{"formula": "Pb3ZrO5", "sg": "I4/mcm", "xc": "WC", "computed electronic band gap [eV]": 1.48}
{"formula": "HgCdSeTe", "sg": "Amm2", "case": "on the lattice of HgZnSeTe", "xc": "GGA-PBEsol", "average nearest-neighbour interatomic distance [Å]": 2.772, "mean distance between the Cd site and its first-shell neighbors [Å]": 2.729}
{"formula": "GaAl2B2N5", "sg": "Cm", "case": "-2% uniaxial strain along [001]", "xc": "SevenNet-l3i5 (machine-learned potential)", "cell volume per atom [Å3/atom]": 8.8}
{"formula": "MgIn3", "sg": "Pm-3m", "xc": "PET-OMAD-S (machine-learned potential)", "formation energy from the elements [eV atom⁻¹]": -0.06}
{"formula": "InGa3AlN5", "sg": "R3m", "xc": "PET-OMat-S (machine-learned potential)", "remark": "without LO-TO splitting", "highest phonon wavenumber at q = 0 (without LO–TO splitting) [cm-1]": 772}
{"formula": "PbAl2ZrO6", "sg": "Imm2", "xc": "MACE-MPA-0 (machine-learned potential)", "formation energy from the elements [eV atom⁻¹]": -2.73}
{"formula": "Hf2ZrS2Se4", "case": "isolated sheet, +0.75% uniaxial strain in its plane, at right angles to a shortest lattice vector", "xc": "r²SCAN", "cell parameter a [Å]": 6.474, "cell length b [Å]": 11.32, "average nearest-neighbour interatomic distance [Å]": 2.608, "thickness between the outermost atoms [Å]": 3.144, "smallest first-neighbour distance of sulfur [Å]": 2.543, "distance from S to its farthest first-shell neighbor [Å]": 2.573}
{"formula": "CrFe3O6", "sg": "R3", "case": "+1% biaxial strain in the (0001) plane", "xc": "rigid-ion Morse (force field)", "ΔE vs. the undeformed cell [meV atom⁻¹]": 2.377, "direction-averaged in-plane stress σip (positive for tension) [GPa]": 3.939}
{"formula": "indium monotelluride", "sg": "P6_3/mmc", "case": "-1.2% biaxial strain in the (0001) plane", "xc": "PBE+D3(BJ)", "computed electronic band gap [eV]": 0.26, "measured": "InTe (P63/mmc): band gap = 2.1 eV (film, 1 layer, scanning tunnelling spectroscopy)"}
{"formula": "hafnium titanate", "sg": "Pmc2_1", "case": "+0.75% biaxial strain in the (100) plane", "xc": "r²SCAN", "static εr": 15.5, "measured": "unstrained HfTiO4 (alloy, Pbcn): static permittivity = 33 (293 K, dielectric measurement at 1 kHz)"}
{"formula": "RhCo4", "sg": "R-3m", "case": "+1.5% uniaxial strain along [0001]", "xc": "GGA-PBE", "computed electronic band gap [eV]": 0.00}
{"formula": "PtNi3GeSi3", "sg": "Pm", "case": "+4.5% biaxial strain in the (010) plane", "xc": "GGA-PBE", "density of electronic states g(E) within roughly 0.2 eV on either side of the Fermi level [states/eV per atom]": 0.353}
{"formula": "diamond-cubic Ge", "sg": "Fd-3m", "case": "at 1.5 GPa", "xc": "r2SCAN+rVV10", "cell volume per atom [Å3/atom]": 22.2, "measured": "Ge (Fd-3m) at ambient pressure: volume = 22.63 Å³/atom (298 K, diffraction)"}
{"formula": "MoSTe", "sg": "R3m", "case": "+3% biaxial strain in the (0001) plane, other dimensions held", "xc": "PBE0", "computed min. direct gap [eV]": 2.389}
{"formula": "hexagonal MnNiGe", "sg": "P6_3/mmc", "case": "+1.5% uniaxial strain along [1-100]", "xc": "GGA-PBE", "density of electronic states g(E) within roughly 0.2 eV on either side of the Fermi level [states/eV per atom]": 0.713, "spin polarisation in the vicinity of the Fermi level [%]": -20.72, "maximum spin magnetic moment on a single atom [μB]": 2.936, "ΔE vs. the undeformed cell [meV atom⁻¹]": 1.473, "σ (uniaxial, tension positive) [GPa]": 2.696}
{"formula": "beta-germanium tetrabromide", "case": "+1.5% biaxial strain in the (001) plane", "xc": "CHGNet 0.3.0+D3(BJ) (machine-learned potential)", "cell volume per atom [Å3/atom]": 33.8, "measured": "unstrained GeBr4 (P21/c): volume = 34.68 Å³/atom (93 K, diffraction)"}
{"formula": "BaSrIn4As4", "sg": "P-3m1", "xc": "GGA-PBE", "cell parameter a [Å]": 4.347, "c-axis lattice parameter [Å]": 18.58, "D_calc [g/cc]": 5.375, "average nearest-neighbour interatomic distance [Å]": 2.861}
{"formula": "MnPTe3", "sg": "C2", "xc": "HSE06", "computed electronic band gap [eV]": 0.00}
{"formula": "Hf4Al2CN", "sg": "P-3m1", "xc": "GGA-PBEsol", "formation energy from the elements [eV atom⁻¹]": -0.98}
{"formula": "Pb3Ti2SnO9", "sg": "Cm", "xc": "GGA-PBE", "orientationally averaged effective hole mass (harmonic average) [m_e]": 0.673}
{"formula": "TlI-type tin monosulfide", "xc": "r2SCAN+rVV10", "cell volume per atom [Å3/atom]": 23.9, "measured": "SnS (Pnma): volume = 24.19 Å³/atom (diffraction)"}
{"formula": "SrCaZr2O6", "sg": "P4/mmm", "xc": "HSE06@PBE", "computed min. direct gap [eV]": 5.365}
{"formula": "cubic Laves phase ThRu2", "xc": "GGA-PBEsol", "D_calc [g/cc]": 13.30, "average nearest-neighbour interatomic distance [Å]": 2.830, "cell parameter a [Å]": 7.569, "average distance from the Ru site to its 6 nearest neighbors [Å]": 2.676, "measured": "a = 7.649 Å (MgCu2 type)"}
{"formula": "CuRhO2", "sg": "R-3m", "case": "at 6 GPa", "xc": "LDA", "remark": "doubtful", "mean magnitude of the group velocity on the Fermi surface [10⁵ m/s]": 3.421}